Computed values

As measured, Ca2CuO3 (Immm) has a highest zone-centre phonon of 670 cm⁻¹ (powder, FTIR transmission). Within r2SCAN+U, Ca2CuO3 (Immm) (remark: without LO-TO splitting) is found to have a highest zone-center phonon of 675 cm⁻¹. Within G0W0@r2SCAN, Bi₂Ge₃Te₆ (R3m, No. 160) is found to have a narrowing of the bands at the Fermi level by G0W0 from r2SCAN of -9 %, an occupied bandwidth by G0W0 from r2SCAN of 14.47 eV and a quasiparticle weight Z at the Fermi level by G0W0 from r2SCAN of 0.754. CuHg2GaS4 (I-4) (temperature: 300, mass of: Ga, mass: 291.0) was studied in Boltzmann equation in r2SCAN, with Ga's mass set to 291, where its share of the lattice thermal conductivity that is tunnelling between modes at 300 K by the Boltzmann equation in r2SCAN, with one element's mass changed equals 10.85 %, its share of the heat-carrying phonons' scattering that is by four-phonon collisions at 300 K by the Boltzmann equation in r2SCAN, with one element's mass changed equals 33.8 %, its free path beyond which half of the heat is carried at 300 K by the Boltzmann equation in r2SCAN, with one element's mass changed equals 37.8 nm, its lattice thermal conductivity along a at 300 K by the Boltzmann equation in r2SCAN, with one element's mass changed equals 1.08 W/(m K), its lattice thermal conductivity along b at 300 K by the Boltzmann equation in r2SCAN, with one element's mass changed equals 1.08 W/(m K) and its lattice thermal conductivity along c at 300 K by the Boltzmann equation in r2SCAN, with one element's mass changed equals 1.08 W/(m K). CaLa2S4 (I-42d) was studied in r2SCAN+rVV10, where its volume equals 23.2 Å³ per atom. Within r2SCAN+rVV10, ordered Hg₀.₅Zn₀.₅Se₀.₅S₀.₅ (R3m, No. 160) is found to have a lattice thermal conductivity in its best direction at 300 K by the Boltzmann equation in r2SCAN of 2.01 W/(m K). Within r2SCAN, ordered Mg₀.₇₅Cd₀.₂₅Se (P4̄3m, No. 215) is found to have a shear modulus of 17 GPa and a Young's modulus of 46 GPa. Within r2SCANh, inverse spinel SnZn₂O₄ (Imma, No. 74) is found to have a volume of 11.5 Å³ per atom. NiTeO₃ (Pnma, No. 62) (temperature: 600) was studied in Boltzmann equation in r2SCAN+U, where its mean width of the phonons, as a share of their frequency, at 600 K by the Boltzmann equation in r2SCAN+U equals 5.57 %. Ni₂Sc₅Sb (I4/mcm, No. 140) was studied in r2SCAN (remark: the magnetic order is undecided), where its magnetic moment equals 0.05 μB per atom. The (010) surface of Al5As3S3 (Cm) was studied in r2SCAN, where its ionization energy equals 6.04 eV. AcTlO₃ (P2₁/m, No. 11) was studied in HSE06, where its magnetic moment equals 0.00 μB per atom. Within HSE06, Ga₃Rb (I4̄m2, No. 119) is found to have a computed band gap of 0.56 eV.